PBEsol+U run on cubic perovskite BaMoO3 [Pm-3m], +2.4% biaxial strain in the (001) plane finished: lowest zone-center optical phonon frequency (negative if imaginary) = 123.9 cm-1
DFT-r2SCAN run on K2Li2SnTe4 [Fmm2], +2.4% biaxial strain in the (001) plane finished: cell volume per atom = 33.6 Å3/atom
DFT-r2SCAN run on MnAl2 [P4/mmm] finished: lattice parameter a = 4.292 Å, lattice parameter c = 2.659 Å, ρ_calc = 3.692 g cm⁻³, mean NN distance = 2.524 Å, average distance from Al to its 10 nearest neighbors = 2.755 Å
rVV10 run on PbB2S2OF2 [Cm, No. 8] (remark: doubtful) finished: m_e* = 1.02 mₑ
WC run on ZnCoLa [P-6m2, No. 187] finished: ΔH_f = -0.09 eV per atom
DFT-PBEsol run on PbAgCsF6 [P312, No. 149] finished: incompressibility = 20 GPa
SG4 run on RhMo2Nb3 [P4/mmm, No. 123] finished: density of states within about 0.2 eV of the Fermi energy = 0.713 states/eV per atom
DFT-r2SCAN run on WCa3O6 [C2/m, No. 12], -3% [100] uniaxial strain finished: theoretical energy band gap = 3.56 eV; vs experimental value: unstrained WCa3O6 (P21/c): band gap = 3.6 eV (powder, diffuse reflectance)
PET-OMat-S+D3(BJ) (machine-learned potential) run on LaSi2NbO8 [I-4, No. 82] finished: lowest zone-center optical phonon frequency (negative if imaginary) = 103.1 cm-1, direction-averaged lattice contribution to the thermal conductivity at 300 K = 3.349 W m⁻¹ K⁻¹, 300 K lattice thermal conductivity (LTC) transverse to the c axis = 4.060 W m⁻¹ K⁻¹, κ_L along the c axis at 300 K = 1.926 W m⁻¹ K⁻¹, Tr(κ_L)/3 at 300 K with zero isotopic mass variance = 3.351 W m⁻¹ K⁻¹
DFT (LDA) run on SnRhZrLi [F-43m, No. 216] finished: incompressibility = 147 GPa
PET-OMat-S (machine-learned potential) run on GaW6Ti [Amm2, No. 38] (remark: without LO-TO splitting) finished: highest optical phonon frequency at Γ = 273 cm-1
DFT-HSE06 run on ordered In0.5Al0.5P0.5As0.5 [R3m, No. 160], (0001)-plane biaxial strain: +3%, cell clamped out of plane finished: theoretical energy band gap = 1.60 eV
DFT-PBEsol run on Y3PtAl3Sn2 [P-62m] finished: density of states within about 0.2 eV of the Fermi energy = 0.494 states/eV per atom
PET-OMat-S (machine-learned potential) run on GaPdZrMg [F-43m, No. 216] (remark: without LO-TO splitting) finished: highest optical phonon frequency at Γ = 247 cm-1
DFT-r2SCAN run on PbSn2SiO8 [Cmmm, No. 65] (remark: without LO-TO splitting) finished: highest optical phonon frequency at Γ = 786 cm-1
HISS run on ordered In0.5Al0.5Bi [Pmmn, No. 59] finished: cell volume per atom = 27.4 Å3/atom
DFT (LDA) run on Al2Cs2As2S [C2/m, No. 12] finished: theoretical energy band gap = 1.60 eV
DFT-r2SCAN run on Ga3AgSc2 [Pmm2, No. 25], P = 12 GPa finished: theoretical energy band gap = 0.00 eV
r2SCAN+D4 run on Al3GaN3As [Pm, No. 6], +1.6% [100] uniaxial strain finished: density of states within about 0.2 eV of the Fermi energy = 0.047 states/eV per atom, strain energy per atom = 2.562 meV/atom, uniaxial normal stress (compression negative) = 4.043 GPa
DFT-PBEsol run on MgPtCu4 [F-43m] finished: cell volume per atom = 12.9 Å3/atom
WC run on CaO [P4_2/mnm, No. 136] finished: cell volume per atom = 18.1 Å3/atom; vs experimental value: CaO (Fm-3m): volume = 13.97 Å³/atom (293 K, diffraction)
DFT-r2SCAN run on Zr6C2B [P-31m], on the lattice of Zr6C2N finished: density of states within about 0.2 eV of the Fermi energy = 0.672 states/eV per atom
DFT-r2SCAN run on MgZnSeTe [R3m] finished: lattice parameter a = 4.279 Å, lattice parameter c = 20.91 Å, ρ_calc = 4.451 g cm⁻³, mean NN distance = 2.539 Å
DFT-r2SCAN run on ZnTaSi2 [P4/mmm, No. 123] (remark: doubtful) finished: average Fermi velocity = 5.538 10⁵ m/s